Calculated properties

[HSE12s] IrCu5 (R32), -2.25% biaxial strain in the (10-10) plane, other dimensions held: computed band gap = 0.00 eV
[HSEsol] orthorhombic Au2GaSn2 (Cmc21, #36): computed band gap = 0.00 eV
[r2SCAN0] chalcopyrite magnesium silicon arsenide (I-42d, #122), (100) plane strained biaxially by -4.5%: computed band gap = 2.32 eV [expt.: unstrained MgSiAs2 (I-42d): band gap 1.83 eV]
[HSE06 hybrid DFT] rhombohedral ordered AlP0.2As0.8 (R-3m, #166): computed band gap = 0.00 eV
[HSE06 hybrid DFT] Mg2CdZn2Se5 (I-4m2), +1.2% uniaxial strain along [100]: computed band gap = 2.53 eV
[HSEsol] monoclinic NbPtAg3Pd (Pm, #6), Amm2 configuration: computed band gap = 0.00 eV
[v2-sregTM] trigonal Mo2Sn2S7Se (P3m1, #156), external pressure of 1 GPa: computed band gap = 0.00 eV
[HSE06 hybrid DFT] cubic CoN (cobalt mononitride) (F-43m, #216), (110) plane strained biaxially by -1%: computed band gap = 0.00 eV
[r2SCAN meta-GGA] Ga2Te3 (gallium(III) telluride), 2D slab, lattice fixed to that of Sb2Te3: computed band gap = 0.30 eV
[PBEsol+D3] Ag4SiGeS6 (P1): computed band gap = 0.89 eV
[HSE06 hybrid DFT] VRe (Pm-3m): computed band gap = 0.00 eV
[HSE06 hybrid DFT] trigonal Au3Ag4Zn2In3 (P3m1, #156): computed band gap = 0.00 eV
[HSE06 hybrid DFT] trigonal Mo3VSe3Te5 (P3m1, #156), external pressure of 1.5 GPa: computed band gap = 0.00 eV
[r2SCAN meta-GGA] tetragonal TiGeSe (P4/nmm, #129), ε_[100] = +1%, uniaxial: computed band gap = 0.00 eV
[HSE06 hybrid DFT] orthorhombic Sc2TaCo (Imm2, #44), (010) plane strained biaxially by +1%: computed band gap = 0.00 eV
[DFT-LDA] tetragonal Ta5VPt2 (P-4m2, #115), spin polarization neglected: computed band gap = 0.00 eV
[DFT (PBEsol)] cubic CrZn3Se4 (P-43m, #215), spin polarization neglected: computed band gap = 0.00 eV
[HSE06 hybrid DFT] trigonal Ti2W2Cu3 (P3m1, #156): computed band gap = 0.00 eV
[r2SCAN+D3(BJ)] ZrSe2 (R-3m): computed band gap = 0.61 eV [expt.: ZrSe2 (1T, P-3m1): band gap 1.1 eV]
[HSE06 hybrid DFT] trigonal CaCd3Se2Te2 (P3m1, #156): computed band gap = 1.46 eV
[HSE06 hybrid DFT] cubic perovskite BaNbO3 (Pm-3m), at 3 GPa: computed band gap = 0.00 eV
[r2SCAN meta-GGA] triclinic Pt2NiPdTe8 (P-1, #2): computed band gap = 0.00 eV
[HSE06 hybrid DFT] LaCoGe (P4/nmm), spins alternating (110) planes: computed band gap = 0.00 eV
[DFT (PBEsol)] trigonal SnTi3C2Se2 (P3m1, #156), external pressure of 2 GPa: computed band gap = 0.00 eV
[r2SCAN meta-GGA] monoclinic PdCu6Al7 (P2/m, #10): computed band gap = 0.00 eV
[r2SCAN meta-GGA] rhombohedral Mg3ZnSe2Te2 (R3m, #160): computed band gap = 1.93 eV
[HSE06 hybrid DFT] monoclinic Hf4Zn2Ga5 (P2/m, #10): computed band gap = 0.00 eV
[HSE06 hybrid DFT] orthorhombic Rb2CdGe (Cmcm, #63), lattice fixed to that of Rb2CdPb (remark: doubtful: the gap is so narrow that the bands may be crossed or inverted): computed band gap = 0.09 eV
[HISS+SOC] tetragonal Ta4Pt5Pd (P4/mmm, #123), ε_[100] = +4.5%, uniaxial: computed band gap = 0.00 eV
[WC] orthorhombic YBO2Se (Cmc21, #36), ε_[010] = +2.4%, uniaxial: computed band gap = 2.37 eV [expt.: unstrained YBO2Se (Cmc21): band gap 3.45 eV (optical)]
[r2SCAN+rVV10] Mn2Pd3Ge (P-3m1), at 6 GPa: computed band gap = 0.00 eV
[DFT (PBEsol)] cubic NbCo2Ge (Fm-3m, #225): computed band gap = 0.00 eV